First-principles data

- YPt4In4 (P63/mmc), (10-10) surface: r²SCAN work function Φ 3.93 eV
- triclinic ordered Sr0.5Ca1.5LaSbO6 (P1, triclinic): r²SCAN energy gain upon hole self-trapping 0.74 eV, self-trapped hole level depth 2.07 eV
- rhombohedral In2 Sc1 Se4 (R-3m, rhombohedral): r2SCAN+rVV10 area-normalized exfoliation energy 18.9 meV/Å², exfoliation energy without dispersion correction 5.62 meV/Å²
- hexagonal LuAP (P6_3cm, hexagonal): r²SCAN calculated Eg 4.45 eV
- tetragonal N1 O1 Zr4 (I4_1md, tetragonal): r²SCAN density ρ 6.81 g/cm³, ΔE vs. competing phases 20 meV atom⁻¹, cohesive energy 6.72 eV per atom, total DOS at the Fermi energy 0.40 per eV per atom
- ZnInAsTe (R3m): r²SCAN formation energy per atom -0.47 eV per atom
- monoclinic Ge1 Ni2 Sc2 (C2/c, monoclinic): r²SCAN magnetic moment per atom 0.00 μB per atom
- ZnGa3ON3 (P1): a search for surface states (r2SCAN) (remark: may differ on a face or cut of like energy) calculated energy depth to which empty surface states extend into the bandgap 0.00 eV, calculated extension of filled surface states into the gap from the valence band edge 0.24 eV, calculated total extent of surface states into the band gap 0.24 eV
- monoclinic Cd1 Se3 Zn2 (Cc, monoclinic): r²SCAN magnetic moment per atom 0.00 μB per atom
- (520)-oriented cubic Al2 N1 Nb3 surface (P4_132, cubic): r²SCAN surface formation energy 2.42 J/m2
- (001)-oriented stannite Cu2HgSnTe4 surface: r²SCAN r2SCAN E_ads(NH3, molecular) -0.57 eV
- LiGa3As2Te2 (P-4m2), (001) surface: r2SCAN+rVV10 surface formation energy 0.50 J/m2
- hexagonal Co5 Th1 (P6/mmm, hexagonal): r²SCAN mean atomic volume 14.1 Å^3/atom; vs experimental value: volume 14.43 Å³/atom (diffraction)
- tetragonal ordered MgSn0.5Ge0.5P2 (I-4, tetragonal): HSE06 mean atomic volume 23.5 Å^3/atom
- trigonal Cu1 S2 Sc1 (P3m1, trigonal): HSE06 mean atomic volume 18.4 Å^3/atom; vs experimental value: volume 18.40 Å³/atom (diffraction)
- triclinic As1 Bi1 Ni1 O5 (P-1, triclinic), neutral vacant Ni site (Va_Ni): r2SCAN+U change in total cell magnetization due to one vacancy 2 μ_B
- In3GaO6 (Ia-3), interstitial Ag: the study of a defect (r2SCAN, against HSE06's band edges) defect formation energy for a midgap Fermi level, minimized over the allowed atomic chemical potentials 2.15 eV, ΔEf of the interstitial (EF at mid-gap, μ of the pure element) 2.15 eV
- Zr9O2N4 (C2/m): r²SCAN mean atomic volume 14.5 Å^3/atom
- tetragonal As4 Be1 Si2 Zn1 (I-4, tetragonal): HSE06 calculated minimum vertical gap between the valence and conduction bands 1.74 eV
- chalcopyrite silver indium telluride, spin polarization neglected: HSE06 formation energy per atom -0.42 eV per atom; vs experimental value: AgInTe2 (I-42d): formation enthalpy -115 kJ/mol (at 298 K, by electromotive force measurements)
- rhombohedral Bi3 La1 Te6 (R3m, rhombohedral): r2SCAN+rVV10 mean atomic volume 36.1 Å^3/atom
- La2GaTe (Cmcm): r2SCAN+rVV10 magnetic moment per atom 0.00 μB per atom
- trigonal Hf1 La1 O6 Sb1 (P312, trigonal): r2SCAN+rVV10 elongation of the Wulff polyhedron 1, Wulff shape flatness 1.23, weighted surface energy of the Wulff shape 1.26 J/m2, formation energy of a 5-nanometer particle -2.852 eV per atom, sphericity of the equilibrium crystal shape 0.924
- triclinic erbium selenite (P-1, triclinic): r²SCAN (remark: 4f levels left out) calculated Eg 4.28 eV
- Tb3Se2 (R-3m): r2SCAN+rVV10 density ρ 7.99 g/cm³, ΔE vs. competing phases 9 meV atom⁻¹, total DOS at the Fermi energy 0.46 per eV per atom
- tetragonal Ag2 Mg1 S4 Si1 (I-42m, tetragonal): the study of doping limits (r2SCAN, against HSE06's band edges) depth of the n-type pinning level below the bottom of the conduction band 1.47 eV, p-type doping limit above the VBM 0.15 eV
- Ag2HgGeTe2S2 (Pmn21): r2SCAN+rVV10 B0 51 GPa
- orthorhombic calcium zirconate (Pnma, orthorhombic): r²SCAN (remark: without LO-TO splitting) highest phonon wavenumber at q = 0 (without LO–TO splitting) 770 1/cm
- tetragonal Ag1 B1 Hg2 S4 (I-4, tetragonal): r2SCAN+rVV10 G-modulus 18 GPa, Young's modulus of elasticity 51 GPa
- hexagonal N6 Ta5 (P6_3/mcm, hexagonal), Y in dilute solid solution: r²SCAN E_sol(Y) -3.04 eV, solution enthalpy ΔH_sol of Y at the solid solubility limit 0.46 eV, Y impurity relaxation volume Ω_rel 6.3 Å3
- (311)-oriented cubic O1 Zn3 Zr3 surface (Fd-3m, cubic): r2SCAN+rVV10 surface formation energy 1.93 J/m2
- monoclinic Be2 O5 Sr3 (P2_1/c, monoclinic): r2SCAN+rVV10 CBM effective mass 0.47 m0